Computed values

Crystal; Space group; System; experiment; Theory; Remark; Result
C15b MgCu4Sn; -; (001)-plane biaxial strain: +2%; -; HSE06; -; volume 15.0 Å³ per atom
Ca4SSe3; No. 47; -; -; PET-MAD-S 1.6+D3(BJ) (machine-learned potential); -; "mean lattice thermal conductivity at 300 K 10.48 W/(m K); mean lattice thermal conductivity at 300 K with a single isotope of each element 10.97 W/(m K)"
Cd2SeTe; No. 160; -; -; HSE06; -; volume 32.1 Å³ per atom
In2B4As3Bi3; No. 156; using the In2B4As3Sb3 cell parameters; -; HSE06; -; calculated band gap 0.00 eV
ScZrCoZn; No. 99; -; -; mBEEF; -; "density of states within about 0.2 eV of the Fermi level 0.697 states/eV per atom; mean Fermi velocity 2.914 10⁵ m/s; spin polarisation near the Fermi level -0.62 %; largest spin moment on one atom 1.512 μB"
MoMnAl; No. 107; -; -; r2SCAN; -; lowest optical phonon at the zone centre (negative if imaginary) 240.0 cm⁻¹
B3 BeSe; -; (001)-plane biaxial strain: +1%; unstrained BeSe (sphalerite, F-43m): density 4.315 g/cm³; r2SCAN; -; "density 4.198 g/cm³; mean distance to the nearest neighbour 2.244 Å; shortest distance from Be to its first shell of neighbours 2.244 Å; longest distance from Be to its first shell of neighbours 2.244 Å; strain normal to the (001) plane -0.784 %"
BaPtTeO6; No. 149; -; -; r2SCAN; without LO-TO splitting; top optical phonon 668 cm⁻¹
CaB2C2; No. 140; -; -; HSE06; -; calculated smallest direct gap 1.683 eV
Ge5SSe3Te; No. 160; -; -; PBE0-1/3; -; calculated smallest direct gap 1.842 eV
ScPtSn; No. 216; -; -; PET-OMAD-S (machine-learned potential); -; "longitudinal speed of sound in a polycrystal 3.838 km/s; transverse speed of sound in a polycrystal 1.460 km/s; elastic Debye temperature 178.3 K"
quartz-type GeO2; -; (0001)-plane biaxial strain: -3%; -; r2SCAN; -; "energy relative to the unstrained cell 6.032 meV/atom; mean in-plane stress, positive in tension -2.481 GPa"
Ag2CuSbSe4; No. 82; -; -; r²SCAN+D3(BJ); -; volume 25.3 Å³ per atom
Sr2MnO3; No. 71; uniaxial strain ∥ [010]: +0.5%; -; HSE06; -; calculated band gap 0.00 eV
Ta2NbRu6Pt3; C2/m; -; -; r²SCAN+SOC; -; "density of states within about 0.4 eV of the Fermi level 0.691 states/eV per atom; energy of mixing from NbRu2Pt and TaRu2Pt in the P4/mmm structure -0.043 meV/atom"
K3In2Cl5; No. 139; -; -; mBEEF; -; volume 32.8 Å³ per atom
BaTiS3; No. 12; -; -; PET-OMAD-S (machine-learned potential); -; lowest optical phonon at the zone centre (negative if imaginary) -69.92 cm⁻¹
alpha-quartz SiO2; P3221; +2% biaxial strain in the (0001) plane; unstrained SiO2 (P3221): highest zone-centre phonon 1157 cm⁻¹ (1.5 K, infrared reflectivity fit); r2SCAN; without LO-TO splitting; top optical phonon 1167 cm⁻¹
AgCu2SbS4; No. 121; -; -; SevenNet-l3i5 (machine-learned potential); -; bulk modulus 64 GPa
RbHS; No. 63; +2% biaxial strain in (001), no Poisson relaxation; -; RS-DDH; -; calculated smallest direct gap 5.669 eV
Mo3VSi4; No. 47; -; -; r2SCAN; -; density of states within about 0.2 eV of the Fermi level 0.668 states/eV per atom
alpha-Ga2O3; -; (10-10)-plane biaxial strain: +1%; unstrained Ga2O3 (α, corundum, R-3c): band gap 5.1 eV; HSE06; -; calculated band gap 4.40 eV
BaSrAg4Ge2Si2; No. 38; (001)-plane biaxial strain: +4.5%; -; r2SCAN; -; "longest distance from Ba to its first shell of neighbours 3.562 Å; strain normal to the (001) plane -3.724 %"
MgZn2N2; No. 164; (0001)-plane biaxial strain: +1%; -; r2SCAN; -; "energy relative to the unstrained cell 1.934 meV/atom; mean in-plane stress, positive in tension 2.945 GPa"